How well do first-principles methods describe Cs7Ca4(N3)15 (P-1)?

Volume: lab: 17.97 Å³/atom (diffraction) | calculated: r2SCAN 17.98 Å³/atom